First-principles data

crystal	space group	system	experimental value	method	computed bandgap [eV]
PtNi4	I4/m	under biaxial strain of +2.4% in the (001) plane, other dimensions fixed	-	v2-sregTM	0.00
LaLuO3	P3m1	-	LaLuO3 (Pnma): optical gap = 5.6 eV (at an unstated temperature, on a single crystal)	HSE06	5.71
rhombohedral Sb2Te3	R-3m	+2.25% shear strain between [1-100] and [0001]	unstrained Sb2Te3 (rhombohedral, R-3m): band gap = 0.3 eV	r²SCANh	0.49
orthorhombic BeSiN2	-	(010) biaxial strain, ε = -1.5%	-	LDA	4.96
LiAgAl2Sn2Se8	Imm2	+0.5% uniaxial strain along [001]	-	evGW0@PBEsol	0.64
CdPb3Zn2O6	Cmm2	-	-	GW (G0W0 from r²SCAN)	1.59
TiCu3Al	Cmcm	-	-	optB88-vdW	0.00
Y6WS12	R-3	-2.4% biaxial strain in the (0001) plane	-	r²SCAN0	2.04
FeNb2Ga2	P4/mbm	-	-	MS-PBEl	0.00
Cs4TaNb3N8	P-4	-	-	HSE06	2.64
FeCo2Ge	P4/mmm	(001) biaxial strain, ε = -1.6%	-	PBEsol	0.00
Cu2ZnSnS3Se	Cc	(001) biaxial strain, ε = +2%	-	SG4	0.00
Na3ScCl6	R3	-	-	PBEsol	4.14
C12F8N4S2	C2/m	at 3 GPa	-	PBE0	1.33
GeSnSTe	R3m	-	-	r²SCAN	0.59
NbPdSi	Pnma	(010) biaxial strain, ε = -1.2%	-	r²SCAN+SOC	0.00